Simulation summary

Q: What does DFT-r2SCAN give for Au₃NbTi₄ (P4/mmm, #123)?
A: The V/N is 17.2 Å3/atom.

Q: What does r2SCAN+rVV10 give for InSb₉Sr₁₁ (Iba2, #45)?
A: The V/N is 34.1 Å3/atom.
Measurements on it find a volume of 33.80 Å³/atom (120 K, diffraction).

Q: What does DFT-r2SCAN give for InPt₉V₂ (P4/mmm, #123)?
A: The V/N is 15.2 Å3/atom.

Task: estimate the r2SCAN+rVV10 result for C13H9ClO4 (P21).
Answer: V/N 10.0 Å3/atom

Task: estimate the r2SCAN+U result for Sr2NiHfO6 (Fm-3m).
Answer: V/N 12.0 Å3/atom

Q: What does r2SCAN+rVV10 give for C₁₄H₁₆N₂O₃S (Pc, #7)?
A: The V/N is 9.4 Å3/atom.

Task: estimate the DFT-r2SCAN result for CoGeSr (Pnma, #62).
Answer: V/N 24.1 Å3/atom

Q: What does DFT-r2SCAN give for Al₂MnPd₉ (P4/mmm, #123)?
A: The V/N is 14.6 Å3/atom.